Calculated properties

* OS₃Si₂ (C2): HSE06 (remark: without LO-TO splitting) top optical phonon 977 cm-1
* LaNaOS (P4/nmm): HSE06 (remark: without LO-TO splitting) top optical phonon 490 cm-1
* Nb3Pd (Pm-3n): HSE06 (remark: doubtful: the k-mesh, or the interpolation on it, may be too coarse; without LO-TO splitting) top optical phonon 298 cm-1
* AgBi₂In₂Pd (F222): HSE06 (remark: without LO-TO splitting) top optical phonon 146 cm-1
* Pt₂Ta (Immm): PET-OMat-S (machine-learned potential) (remark: without LO-TO splitting) top optical phonon 166 cm-1
* La₄O₈Pd₃ (I4/mmm): PBEsol (remark: without LO-TO splitting) top optical phonon 600 cm-1
* LiZrPdIn (F-43m): SevenNet-l3i5 (machine-learned potential) (remark: without LO-TO splitting) top optical phonon 309 cm-1
* AuInLiSc (F4̄3m): PET-MAD-S 1.6 (machine-learned potential) (remark: without LO-TO splitting) top optical phonon 327 cm-1
* K₃LuO₈Ta₂ (P3̄m1): PBEsol (remark: without LO-TO splitting) top optical phonon 907 cm-1
* cadmium orthosilicate (I4/mmm), on the lattice of Sr2SiO4: r2SCAN (remark: without LO-TO splitting) top optical phonon 590 cm-1
* Ba2Cu2Cd2S5 (C2/m), +1% uniaxial strain along [001]: r2SCAN (remark: without LO-TO splitting) top optical phonon 297 cm-1
* Ga₇P₄Sb₃ (R3m): PET-OMat-S (machine-learned potential) (remark: without LO-TO splitting) top optical phonon 344 cm-1
* Cd2HgSeTe2 (C2): PET-OMAD-S (machine-learned potential) (remark: without LO-TO splitting) top optical phonon 186 cm-1
* antiperovskite tetramanganese nitride (Pm3̄m): PET-OMat-S (machine-learned potential) (remark: without LO-TO splitting) top optical phonon 612 cm-1
* ordered In₀.₆Al₀.₄P₀.₆As₀.₄ (R3m), at 3 GPa: PET-MAD-S 1.6 (machine-learned potential) (remark: without LO-TO splitting) top optical phonon 452 cm-1
* fergusonite LaNbO4 (C2/c), -0.8% uniaxial strain along [001]: PBEsol (remark: without LO-TO splitting) top optical phonon 784 cm-1; vs expt.: LaNbO4 (C2/c): highest zone-centre phonon 803 cm⁻¹ (at room temperature, by Raman spectroscopy, on a polycrystal)
* IrV₅ (Cmmm): HSE06 (remark: without LO-TO splitting) top optical phonon 332 cm-1
* gray selenium: rev-vdW-DF2 (remark: without LO-TO splitting) top optical phonon 197 cm-1; vs expt.: highest zone-centre phonon 236 cm⁻¹ (chain-structured selenium, powder, Raman spectroscopy)
* Cd₃GaSr (I4mm): MACE-MPA-0 (machine-learned potential) (remark: without LO-TO splitting) top optical phonon 150 cm-1
* ordered Ge₀.₅Si₂.₅C (Amm2): MACE-MPA-0 (machine-learned potential) (remark: doubtful: it relaxed to a cell whose proportions differ from the given one's by over 8%; without LO-TO splitting) top optical phonon 576 cm-1
* ordered Rb₀.₅Cs₀.₅HgAs (P3̄m1): PBEsol (remark: without LO-TO splitting) top optical phonon 151 cm-1
* As₂NbSi₂Ti (P4mm): PBEsol (remark: without LO-TO splitting) top optical phonon 425 cm-1
* AgKMgTe₂ (I4̄m2): PBEsol (remark: without LO-TO splitting) top optical phonon 258 cm-1
* AlAuTe₂ (I4̄2d): HSE06 (remark: without LO-TO splitting) top optical phonon 316 cm-1
* lithium tetraselenophosphate (P4̄3m): SevenNet-0 (machine-learned potential) (remark: without LO-TO splitting) top optical phonon 394 cm-1
* La2W4SiGe3C2 (I4mm), +1.6% uniaxial strain along [110]: r2SCAN (remark: without LO-TO splitting) top optical phonon 737 cm-1
* KSbZn (P6₃/mmc): r2SCAN (remark: without LO-TO splitting) top optical phonon 208 cm-1
* InSn (P4/mmm): HISS (remark: without LO-TO splitting) top optical phonon 78 cm-1
* ordered Mg₀.₅Cd₀.₅S (R3̄m): LDA (remark: without LO-TO splitting) top optical phonon 397 cm-1
* SrPdPt2O6 (Cmmm), +4.5% biaxial strain in the (100) plane: HSE06 (remark: without LO-TO splitting) top optical phonon 707 cm-1
* ordered BeSe₀.₅Te₀.₅ (I4̄2d): r2SCAN (remark: without LO-TO splitting) top optical phonon 568 cm-1
* Cu₃K₃P₂ (R3̄m), at 1 GPa: HSE06 (remark: without LO-TO splitting) top optical phonon 371 cm-1